Computed values

At the r2SCAN meta-GGA level, NiCo$_{2}$Ru [P$\bar{6}$m2] shows a DOS within ~0.2 eV of E$_{F}$ of 0.964 states/eV per atom, a mean Fermi velocity ⟨v$_{F}$⟩ of 3.025 10⁵ m/s, a spin polarization ratio near the Fermi energy of -16.66 % and a maximum spin magnetic moment on a single atom of 1.751 μ_B.
At the HSE06 hybrid DFT level, TiAlSrLaO$_{6}$ [F$\bar{4}$3m] shows a calculated bandgap energy of 4.5 eV.
According to MACE-MPA-0 (machine-learned potential), rock-salt ScS [Fm$\bar{3}$m] (+2% (001) biaxial strain) (remark: without LO-TO splitting) has a highest phonon wavenumber at q = 0 (without LO–TO splitting) of 292 cm-1.
According to WC, a sheet of SnTiS$_{4}$ (remark: doubtful: the gap is so narrow that the bands may be crossed or inverted) has a calculated bandgap energy of 0.0 eV.
At the GGA-PBEsol level, MoNb$_{2}$TiN$_{4}$ [P$\bar{3}$m1] (-1.5% (0001) biaxial strain) shows a strain perpendicular to the (0001) plane of 0.707 %.
According to SevenNet-l3i5+D3(BJ) (machine-learned potential), CsSrCl3 [Cmcm] (+1.5% biaxial strain in the (100) plane, other dimensions held) has an energy relative to the unstrained structure of 2.259 meV/atom and an average in-plane stress (tensile positive) of 0.679 GPa.
According to non-SCC DFTB (tight binding), rutile-type SiO$_{2}$ (pressure: 9 GPa) has a relative enthalpy ΔH vs. the P3121 polymorph of -39.94 meV/atom.
At the GGA-PBEsol level, Al$_{2}$LuLaO$_{6}$ [R32] (uniaxial [0001] strain of +2%, laterally clamped) shows an electron band mass of 1.59 m0.
At the DFT-LDA level, Y$_{2}$Ge$_{2}$Te$_{5}$ [P$\bar{3}$m1] shows a lowest optical-branch frequency at the BZ center (negative for an imaginary mode) of 28.01 cm-1.
At the GGA-PBEsol level, FeRuSc$_{2}$O$_{6}$ [R3] shows a DOS within ~0.2 eV of E$_{F}$ of 0.563 states/eV per atom, a spin polarization ratio near the Fermi energy of 37.13 % and a maximum spin magnetic moment on a single atom of 3.539 μ_B.
According to PBE+U, Sn$_{6}$Cr$_{6}$Gd [Cmmm] has a lattice constant a of 5.495 angstrom, a lattice constant b of 9.800 angstrom and a lattice parameter c of 9.168 angstrom.
According to GGA-PBEsol, Al$_{2}$Ni [P2$_{1}$/m] (+3.38% [100]/[010] shear strain) has a DOS within ~0.2 eV of E$_{F}$ of 0.432 states/eV per atom, an energy relative to the unstrained structure of 0.969 meV/atom and a shearing stress (τ) of 0.743 GPa.
According to GGA-PBEsol, a sheet of HfSeTe has a ΔH$_{f}$ of -1.0 eV atom⁻¹.
According to CHGNet 0.3.0 (machine-learned potential), GaInO$_{3}$ [R$\bar{3}$] (+1% (0001) biaxial strain) has a volume of 12 Å³/atom. Measurements on unstrained GaInO3 (P63/mmc) find a volume of 11.42 Å³/atom (diffraction).
According to GGA-PBEsol, ordered Ge$_{0.25}$Si$_{0.75}$O$_{2}$ [Cmmm] (+1.6% (001) biaxial strain) has a volume of 8 Å³/atom.
At the MACE-MPA-0 (machine-learned potential) level, Sn$_{2}$Ga$_{2}$Ni$_{3}$ [Cm] shows a volume of 16 Å³/atom.
At the GGA-PBEsol level, SnCd$_{2}$S$_{3}$ [P$\bar{3}$m1] shows a C$_{44}$ of 35.81 GPa, a Poisson's ratio (Voigt–Reuss–Hill average) of 0.320, a longitudinal wave speed c$_{L}$ in a polycrystal of 4.487 km/s, a speed of sound (shear waves, polycrystal) of 2.308 km/s and a Debye temperature from elastic constants of 279.0 K.
According to SevenNet-l3i5 (machine-learned potential), CsLiTa2O6 [R3m] has a lowest optical-branch frequency at the BZ center (negative for an imaginary mode) of 97.84 cm-1.
At the GGA-PBE level, CuAgO [Cmme] shows a calculated bandgap energy of 0.3 eV.
At the LAK level, ordered CdSe$_{0.25}$Te$_{0.75}$ [P4/mmm] shows a DOS within ~0.2 eV of E$_{F}$ of 0.279 states/eV per atom.
According to GGA-PBE, CoLiAs [P4/nmm] has a calculated bandgap energy of 0.0 eV.
At the CHGNet 0.3.0 (machine-learned potential) level, ordered In$_{0.5}$Ga$_{0.25}$Al$_{0.25}$P [Cm] (-3% (001) biaxial strain, out-of-plane dimension fixed) shows an energy relative to the unstrained structure of 18.80 meV/atom and an average in-plane stress (tensile positive) of -4.637 GPa.
According to PET-OMat-S (machine-learned potential), tetragonal TiPbO$_{3}$ [P4mm] has a volume of 14 Å³/atom. In the lab, it shows a volume of 12.66 Å³/atom (90 K, diffraction).
At the DFT-LDA level, TlGeI$_{3}$ [R3m] shows a calculated bandgap energy of 1.0 eV.
According to GGA-PBEsol, AgHf$_{2}$ [Cmcm] (remark: doubtful: it includes the strain energy of another functional's geometry) has a ΔH$_{f}$ of 0.1 eV atom⁻¹.
At the PET-OMat-S (machine-learned potential) level, CrNbCSi [R3m] (pressure: 6 GPa) shows a volume of 12 Å³/atom.
According to r2SCAN meta-GGA, Cu2AgSn [Fm-3m] (+1.5% biaxial strain in the (001) plane) has a volume of 16 Å³/atom.
According to HSE06 hybrid DFT, rock-salt LiCl [Fm$\bar{3}$m] (pressure: 3 GPa) has a calculated bandgap energy of 8.2 eV. Experimentally, LiCl (NaCl structure, Fm-3m) at ambient pressure has a band gap of 9.4 eV.
At the GGA-PBE level, FeNdSi [P4/nmm] (-1.5% (001) biaxial strain) shows a volume of 19 Å³/atom.
At the GLLB-SC level, cubic BiK$_{3}$ [Fm$\bar{3}$m] shows a calculated bandgap energy of 1.9 eV.
According to GGA-PBEsol, WSe$_{3}$ [P$\bar{1}$] has a volume of 23 Å³/atom.
At the GGA-PBEsol level, tetragonal TiBaO$_{3}$ (ε_[001] = -1%, uniaxial) shows a calculated minimum vertical band gap of 2.098 eV. In the lab, unstrained TiBaO3 (tetragonal, P4mm) shows a smallest direct gap of 3.13 eV (single crystal, 298 K, from k^2 extrapolation, optical absorption edge).